{"compound": "Ba2CdAs2", "space_group": "No. 72", "method": "DD-RSH-CAM with spin-orbit coupling", "theoretical band gap [eV]": 1.26}
{"compound": "Y3ZnGa2", "space_group": "No. 164", "method": "r²SCAN", "density [g/cm³]": 5.77, "energy above competing phases [meV/atom]": 56, "cohesive energy [eV/atom]": 3.84, "states at Fermi level [per eV per atom]": 0.52}
{"compound": "Tl16Hg7TcTe16", "space_group": "P1", "method": "r²SCAN", "density [g/cm³]": 8.01, "energy above competing phases [meV/atom]": 70, "cohesive energy [eV/atom]": 2.21}
{"compound": "Hf2Ni3Si", "space_group": "No. 194", "method": "r²SCAN", "bulk modulus [GPa]": 192}
{"compound": "Mg2Ge3O8", "space_group": "No. 12", "method": "evGW0", "theoretical band gap [eV]": 6.63}
{"compound": "PbAs2O6", "space_group": "No. 162", "method": "HSE06", "theoretical least direct gap [eV]": 4.24}
{"compound": "YCr(BO3)2", "space_group": "No. 148", "method": "HSE06", "theoretical band gap [eV]": 5.16}
{"compound": "NaPd2Ag (112) surface", "space_group": "No. 139", "method": "r²SCAN", "surface energy [J/m2]": 0.97}
{"compound": "Mg2InSbN4", "space_group": "No. 7", "method": "r²SCAN", "binding energy of a hydrogen-like donor [meV]": 31.8, "orbital radius of a hydrogen-like donor [Å]": 23.9, "static permittivity that screens a point charge": 9.5}
{"compound": "V2RhIr5", "space_group": "P4/mmm", "method": "r²SCAN", "volume [Å³/atom]": 13.8}
{"compound": "KZnAsO4", "space_group": "No. 82", "method": "r2SCAN+rVV10", "net moment [μB/atom]": 0.00}
{"compound": "MgZr3 (100) surface", "space_group": "No. 221", "method": "the study of adsorption in BEEF-vdW (on RPBE's structures)", "spread of the adsorption energy of O over BEEF-vdW's ensemble [eV]": 0.33}
{"compound": "BaSiO3", "space_group": "R-3m", "system": "interstitial Cu", "method": "r2SCAN, against HSE06's band edges", "defect's donor level, below the conduction-band bottom [eV]": 1.56, "defect's acceptor level, above the valence-band top [eV]": 3.75, "defect's deepest level, from the nearer band edge [eV]": 1.56}
{"compound": "ferroelectric LiTaO3", "space_group": "R3c", "system": "(01-15) surface", "method": "r²SCAN", "surface energy [J/m2]": 1.37}
{"compound": "SrRh3Sb2 (001) surface", "space_group": "No. 12", "method": "r²SCAN", "surface energy [J/m2]": 1.11}
{"compound": "bcc Cr (211) surface", "method": "r²SCAN", "work function [eV]": 3.95, "experimental value": "Cr (Im-3m): work function 4.6 eV (clean surface)"}
{"compound": "Ba3Sm2WO9", "space_group": "No. 71", "method": "r²SCAN", "electronic permittivity by r2SCAN": 4.34}
{"compound": "2H-WSe2", "space_group": "No. 194", "method": "optB88-vdW", "theoretical least direct gap [eV]": 1.44, "experimental value": "smallest direct gap 1.62 eV (spectroscopic ellipsometry)"}
{"compound": "Cu16CoMo7O32", "space_group": "No. 1", "method": "r²SCAN", "volume [Å³/atom]": 12.8}
{"compound": "Na4WO5", "space_group": "No. 2", "method": "an optimally tuned hybrid with spin-orbit coupling", "theoretical band gap [eV]": 6.01}
{"compound": "ZrTa3C4", "space_group": "No. 166", "method": "r²SCAN", "density [g/cm³]": 12.28, "cohesive energy [eV/atom]": 8.26, "states at Fermi level [per eV per atom]": 0.276}
{"compound": "ferroelectric LiNbO3", "method": "HSE06", "theoretical least direct gap [eV]": 5.10, "theoretical band gap with spin-orbit coupling [eV]": 4.99, "experimental value": "smallest direct gap 4.3 eV (single crystal, 298 K, direct transition), optical gap 3.81 eV (optical absorption)"}
{"compound": "Li3Ag3Sn2 (0001) surface", "space_group": "No. 160", "method": "r²SCAN", "surface energy [J/m2]": 0.57}
{"compound": "NaScS2", "space_group": "No. 166", "method": "r²SCAN", "energy of formation [eV/atom]": -2.03}
{"compound": "Ca12V7ReO32", "space_group": "No. 1", "method": "HSE06", "theoretical least direct gap [eV]": 2.15}
{"compound": "monoclinic CoGe", "system": "interstitial He atom", "method": "r²SCAN", "binding energy of one added He atom [eV]": -2.14, "volume that one added He atom takes up [Å³]": 8.9, "change of the cell's net moment with one He atom added [μB]": 6.46}
{"compound": "ScRhSb", "space_group": "F-43m", "system": "(100) surface", "method": "BEEF-vdW, on RPBE's structures", "adsorption energy of O by BEEF-vdW [eV]": -1.15}
{"compound": "wurtzite InP", "space_group": "No. 186", "method": "r²SCAN", "energy of formation [eV/atom]": -0.37, "experimental value": "InP (F-43m): formation enthalpy -0.46 eV/atom (298 K)"}
{"compound": "CeRh3 (111) surface", "space_group": "No. 221", "method": "r²SCAN", "adsorption energy of H by r2SCAN [eV]": -0.89, "adsorption energy of S by r2SCAN [eV]": -3.331, "adsorption energy of H less that of S by r2SCAN [eV]": 2.44}
{"compound": "Sr2Sc2(B2O5)(BO3)2", "space_group": "No. 2", "method": "DD-r2SCANH with spin-orbit coupling", "theoretical band gap [eV]": 8.29}
{"compound": "CoAl31Bi16P16", "space_group": "C2", "method": "r2SCAN+rVV10", "shear modulus [GPa]": 34, "Young's modulus [GPa]": 88}
{"compound": "Ti2GaC MAX phase", "space_group": "P63/mmc", "system": "(10-11) surface", "method": "r²SCAN", "surface energy [J/m2]": 2.22}